First-principles data

UAu₂ (Cmmm, orthorhombic), biaxially strained by +2% in the (001) plane by DFT (r2SCAN) => volume 21.2 Å³/atom; vs experiment: unstrained UAu2 (P-3m1): volume = 20.30 Å³/atom (diffraction)